Simulation summary

Q: What does r²SCAN+rVV10 give for triclinic C₁₄H₉ClF₂O₂S [P-1, #2]?
A: The S 3p electron count per atom (filled states) is 1.8, the DOS-weighted average of E − E_VBM over occupied S 3p states is -7.08 eV, the Cl 3p electron count per atom (filled states) is 5.1, the DOS-weighted average of E − E_VBM over occupied Cl 3p states is -2.78 eV, the F 2p electron count per atom (filled states) is 5.3 and the DOS-weighted average of E − E_VBM over occupied F 2p states is -5.53 eV.

Q: What does r2SCAN give for monoclinic In₃Zn₃Sc₂ [Pm, #6]?
A: The unscreened free-electron (Drude) plasma energy is 4.54 eV, the minimum Drude plasma frequency over polarization directions is 4.27 eV, the lowest volume plasmon energy Ep is 12.72 eV, the Q_LSP (−ε′/ε″) at 633 nm is 0.11, the solar absorptance αs (opaque) is 38 % and the daylight transmittance of a 10 nm film is 20 %.

Task: estimate the r2SCAN result for cubic BeCo₂Ge [Fm-3m, #225].
Answer: total magnetic moment per atom 0.00 Bohr magnetons per atom

Task: estimate the r²SCAN+U+rVV10 result for trigonal NiMg₂I₆ [P-31m, #162].
Answer: in-plane (ab) hole effective mass 1.2 m_0 and c-axis hole effective mass 3.7 m_0

Task: estimate the r2SCAN result for tetragonal Pt₇HfSi₂ [I4/mmm, #139] (remark: metallic, and in good metals electrons carry most of the heat).
Answer: K/G 2.62, longitudinal sound velocity 4.61 km/s, transverse acoustic velocity 2.32 km/s, Debye velocity 2.60 km/s, Debye temperature 309 K and theoretical minimum κL 0.82 W/m-K

Q: What does r2SCAN give for hexagonal Al₃Ta₄ [P6/mmm, #191] (remark: metallic, and in good metals electrons carry most of the heat)?
A: The electronic thermal conductivity from the Wiedemann–Franz law at 300 K is 14 W/m-K, the K/G is 1.87, the longitudinal sound velocity is 5.21 km/s, the transverse acoustic velocity is 2.91 km/s, the Debye velocity is 3.24 km/s, the Debye temperature is 379 K and the theoretical minimum κL is 0.95 W/m-K.

Q: What does r2SCAN give for hexagonal AuAgMg₆ [P-6m2, #187]?
A: The principal EFG component Vzz at the Ag site is -1.17 ×10²¹ V/m² and the electric field gradient asymmetry η at the silver nucleus is 0.00.

Q: What does r2SCAN give for shandite-type Tl₂Ni₃S₂?
A: The magnitude of e²qQ/h at the S site is 4.41 MHz and the highest S NQR frequency is 2.21 MHz.

Q: What does r2SCAN give for Y2Cu3AgGa4 [P-4m2]?
A: The hyperbolic bandwidth is 0.00 eV and the average interband ε₂ between 800 and 2500 nm is 29.

Task: estimate the r2SCAN result for cubic Co₂₀Mn₃B₆ [Fm-3m, #225].
Answer: fractional change in magnetic moment per fractional change in volume 1.40 and B 202 GPa

When K7SrLu2B15O30 (R32) is measured, the volume is 13.61 Å³/atom (296 K, diffraction).
Task: estimate the r2SCAN result for K7SrLu2B15O30 [R32].
Answer: volume per atom 13.7 Å^3/atom

Task: estimate the r²SCAN+rVV10 result for monoclinic U₂LiRb₃Se₆ [C2/m, #12].
Answer: Js 0.13 T and P(EF) 100 %